HSE run on Sb2Te3, sheet, -3% biaxial strain in its plane finished: calculated E_g = 1.07 eV
GGA-PBE run on In4PAsSb2 (Ama2) (remark: doubtful: it includes the strain energy of another functional's geometry) finished: E − E(I-4 ordering) = 7.243 meV/atom
GW (G0W0@PBE) run on alpha-SnS (Pnma) finished: calculated direct gap E_g,dir = 1.373 eV [experimental value: smallest direct gap = 1.39 eV (alpha-SnS, orthorhombic Pnma, single crystal, 27 K, spectroscopic ellipsometry)]
PBE+D3(BJ) run on PtSnS4 (P-3m1), (0001) biaxial strain, ε = +0.75% finished: ε_⊥ (normal to the (0001) plane) = -1.171 %
r2SCAN+D3(BJ) run on GaInSSe (R3m) finished: directionally averaged hole effective mass (harmonic mean) = 0.332 m₀
PET-OMat-S (machine-learned potential) run on PdCoMn2 (P4/mmm) finished: bulk elastic modulus = 152 GPa
GGA-PBEsol run on MgAl (R-3m) finished: ρ_calc = 2.223 g/cm³, average nearest-neighbor distance = 2.972 Å, unit cell dimension a = 3.035 Å, c = 14.40 Å, mean distance d_avg of the 12 nearest atoms from the Mg site = 3.004 Å
GGA-PBE run on GeSi7 (P-43m), (001) biaxial strain, ε = -1.5% finished: volume = 20.4 Å3/atom
GGA-PBEsol run on TlAu2Y (Fm-3m), 1 GPa finished: lowest optical-branch frequency at the BZ center (negative for an imaginary mode) = 72.03 cm^-1
GGA-PBEsol run on Sr3RbAsSe2 (P4/mmm), (001) in-plane biaxial strain of -3%, no out-of-plane cell relaxation finished: calculated E_g = 0.00 eV
LDA run on VMoS4 (P-6m2) finished: DOS within ~0.2 eV of E_F = 0.514 states/eV per atom, maximum spin magnetic moment on a single atom = 0.002 μB
GGA-PBEsol run on In4CuNi (I422), using the AgCuIn4 cell parameters finished: average nearest-neighbor distance = 2.794 Å, mean distance d_avg of the 10 nearest atoms from the Ni site = 2.818 Å